Calculated properties

Task: estimate the r2SCAN result for Se substituting for Cl in monoclinic KO3Cl (P21/m) (1 in 8).
Answer: a-axis length 4.651 Å, b lattice parameter 5.616 Å, c-axis lattice parameter 6.915 Å, average distance from the impurity site to the 3 nearest atoms 1.656 Å and ΔV<sub>atom</sub>/V<sub>atom</sub> 1.108 %

Task: estimate the RPBE result for the V<sub>Ge</sub><sup>0</sup> defect in a sheet of ordered Sn<sub>0.5</sub>Ge<sub>0.5</sub>Se<sub>2</sub> (36-atom cell).
Answer: E<sub>vac</sub> − E<sub>F</sub> 5.3 eV

Task: estimate the MACE-MPA-0 (machine-learned potential) result for the (11-20) surface of AuAg3 (R-3m) (5.8 Å film).
Answer: surface energy per unit area 0.8 J m-2

Task: estimate the SCAN result for TiNbAl<sub>6</sub> (#12).
Answer: density of electronic states g(E) within roughly 0.4 eV on either side of the Fermi level 0.310 states/eV per atom

Task: estimate the LAK result for the (100) surface of HfZrO4 (Pmmn) (7.1 Å film) (remark: doubtful: it includes the strain energy of another functional's geometry).
Answer: surface energy per unit area 1.3 J m-2

Task: estimate the r2SCAN result for a sheet of rhombohedral Bi2Se3 (R-3m) (1 layer).
Answer: valence band maximum below the vacuum level 6.2 eV

Q: What does MACE-MPA-0 (machine-learned potential) give for the V<sub>K</sub><sup>0</sup> defect in ordered KTa<sub>0.5</sub>Nb<sub>0.5</sub>O<sub>3</sub> (#123) (30-atom cell, from the pure elements)?
A: The formation energy E<sub>f</sub> is 3.5 eV.

Q: What does PBEsol give for I substituting for Se (site 2 of 3) in Mg2Hg2TeSe3 (R3m) (1 in 12)?
A: The a-axis length is 4.418 Å, the c-axis lattice parameter is 42.31 Å, the average distance from the impurity site to the 4 nearest atoms is 3.007 Å and the ΔV<sub>atom</sub>/V<sub>atom</sub> is 2.533 %.

Q: What does PBEsol give for cristobalite silicon(IV) oxide (100) (#92) (7.5 Å film)?
A: The electron affinity χ is 2.5 eV.
As measured, SiO2 (amorphous) has an electron affinity of 0.9 eV (298 K).

Task: estimate the TPSS result for the S<sub>Ge</sub><sup>0</sup> defect in ordered Hf<sub>0.5</sub>Zr<sub>0.5</sub>GeS (#99) (24-atom cell).
Answer: density of electronic states g(E) within roughly 0.4 eV on either side of the Fermi level 0.268 states/eV per atom

Task: estimate the PET-OMAD-S (machine-learned potential) result for AlIn3AsSb3 (Amm2).
Answer: cell volume per atom 31 A^3/atom

Q: What does r²SCAN+D3(BJ) give for Hf<sub>2</sub>ZrSSe<sub>5</sub> (#8)?
A: The avg. interlayer spacing is 6.151 Å.

Task: estimate the revTPSS result for ordered PbGe<sub>0.5</sub>Sn<sub>0.5</sub> (#25).
Answer: density of electronic states g(E) within roughly 0.4 eV on either side of the Fermi level 0.232 states/eV per atom

Q: What does PBEsol give for the Si<sub>Hf</sub> defect in monoclinic hafnium dioxide (#14) (1 in 8)?
A: The a-axis length is 5.063 Å, the b lattice parameter is 5.044 Å, the c-axis lattice parameter is 5.304 Å, the average distance from the impurity site to the 7 nearest atoms is 2.030 Å and the ΔV<sub>atom</sub>/V<sub>atom</sub> is -2.610 %.

Q: What does PBE+D3(BJ) give for the Br<sub>Se</sub> defect (site 4 of 4) in SnSSe (#8) (1 in 8)?
A: The energy of substitution is -0.4 eV.

Task: estimate the PET-OMat-S (machine-learned potential) result for ordered Hf<sub>0.5</sub>Zr<sub>0.5</sub>V<sub>2</sub>H<sub>4</sub> (#82).
Answer: cell volume per atom 8 A^3/atom

Q: What does HSE06@PBE give for a freestanding sheet of ordered In<sub>0.5</sub>Ga<sub>0.5</sub>Se (#164) (3 layers) (remark: doubtful)?
A: The valence band maximum below the vacuum level is 5.9 eV.

Task: estimate the PBEsol result for TaVC (11-20) (#156) (6.0 Å film).
Answer: surface energy per unit area 3.7 J m-2

Task: estimate the PBEsol result for the Sb<sub>Te</sub> defect (next to 4 Mg) in MgCdHgTe<sub>3</sub> (#156) (1 in 24).
Answer: a-axis length 4.571 Å, c-axis lattice parameter 22.57 Å, average distance from the impurity site to the 4 nearest atoms 2.756 Å and ΔV<sub>atom</sub>/V<sub>atom</sub> -0.036 %

Task: estimate the RPBE result for the Si<sub>Bi</sub> defect in a sheet of bismuth tellurium iodide (BiTeI) (under +0.75% of biaxial strain in its plane, 25% Si) (remark: doubtful).
Answer: electron affinity χ 4.7 eV

Q: What does r2SCAN give for Sr<sub>2</sub>SnBiP<sub>2</sub> (#99)?
A: The G<sub>VRH</sub> is 25.35 GPa, the Young's modulus (Voigt–Reuss–Hill average) is 64.11 GPa, the elastic constant C<sub>11</sub> is 78.98 GPa, the elastic constant C<sub>12</sub> is 43.12 GPa, the elastic constant C<sub>13</sub> is 13.66 GPa and the elastic constant C<sub>33</sub> is 108.9 GPa.

Task: estimate the PBE+D4 result for the I<sub>S</sub> defect (site 2 of 3) in Cd<sub>4</sub>Zn<sub>2</sub>S<sub>3</sub>Se<sub>3</sub> (#156) (1 in 9) (remark: doubtful: it includes the strain energy of another functional's geometry).
Answer: energy of substitution 1.2 eV

Task: estimate the r2SCAN result for MgZnSiS<sub>4</sub> (#74).
Answer: cell volume per atom 19 A^3/atom

Task: estimate the MACE-MPA-0 (machine-learned potential) result for FeB-type zirconium monosilicide.
Answer: ΔE<sub>f</sub> -0.9 eV/atom
When it is measured, the formation enthalpy is -37 kcal/mol (FeB type, 298 K).

Task: estimate the PBE result for the Si<sub>Ge</sub> defect (site 8 of 9) in ordered Sn<sub>0.1</sub>Ge<sub>0.9</sub> (#8) (1 in 27).
Answer: density of electronic states g(E) within roughly 0.4 eV on either side of the Fermi level 0.061 states/eV per atom

Q: What does PBEsol give for the (0001) face of trilithium bismuthide (Li<sub>3</sub>Bi) (#194) (8.5 Å film)?
A: The calculated smallest valence-to-conduction band gap at the same k-point is 0.933 eV.

Task: estimate the LDA result for ordered CoGe<sub>0.5</sub>Si<sub>0.5</sub> (001) (#4) (9.0 Å film).
Answer: E<sub>vac</sub> − E<sub>F</sub> 4.6 eV

Q: What does HSE06 give for a sheet of BiSbTe3 (R3m) (3 layers) (remark: doubtful)?
A: The electron affinity χ is 4.4 eV.

Task: estimate the PBE result for the Sc<sub>Y</sub><sup>0</sup> defect (site 1 of 2) in Y<sub>2</sub>Sc<sub>2</sub>InN<sub>5</sub> (#160) (30-atom cell, from the pure elements) (remark: doubtful: it includes the strain energy of another functional's geometry).
Answer: formation energy E<sub>f</sub> -0.5 eV

Q: What does SCAN give for GaAl<sub>2</sub>As<sub>3</sub> (#156) (remark: doubtful: it includes the strain energy of another functional's geometry)?
A: The ΔE<sub>f</sub> is -0.5 eV/atom.

Q: What does r2SCAN give for MgZn3O4 (Cm)?
A: The calculated largest energy gap near the Fermi level is 1.818 eV and the calculated HOMO-LUMO energy gap ΔE<sub>HL</sub> is 1.818 eV.
In the lab, MgZn3O4 (alloy, P63mc) shows a band gap of 3.83 eV (film, optical absorption).

Q: What does r2SCAN give for the Ga<sub>Si</sub> defect in titanium orthosilicate (TiSiO<sub>4</sub>) (#5) (1 in 6) (remark: doubtful)?
A: The net μ<sub>spin</sub> per cell is 0.999 μ_B.